First-principles data

Within GGA-PBEsol, Ca2Hf2GeCl5 (space group Immm) is found to have a volume per atom of 22.4 Å3/atom. Mo2W5 (space group Fmmm) (biaxially strained by -1.5% in the (001) plane) was studied in EAM (force field), where its volume per atom equals 15.6 Å3/atom. RuCo2PdSi8 (space group P4/mmm) was studied in DFT-LDA, where its volume per atom equals 13.6 Å3/atom. Within GGA-PBEsol, CuGaTe2 (space group R3m) is found to have a volume per atom of 26.9 Å3/atom. Within GGA-PBEsol, Cd2MgSeTe2 (space group P3m1) is found to have a volume per atom of 31.6 Å3/atom. Within GFN1-xTB (tight binding), cubic TiS2 (space group Fd-3m) is found to have a volume per atom of 18.8 Å3/atom. In experiments on TiS2 (C2/m), the volume is 39.12 Å³/atom (diffraction). Within Stillinger-Weber (force field), HgCdTe2 (space group Pmn21) is found to have a volume per atom of 33.8 Å3/atom. PbSi3Ge4 (space group P3m1) was studied in GFN1-xTB (tight binding), where its volume per atom equals 25.1 Å3/atom.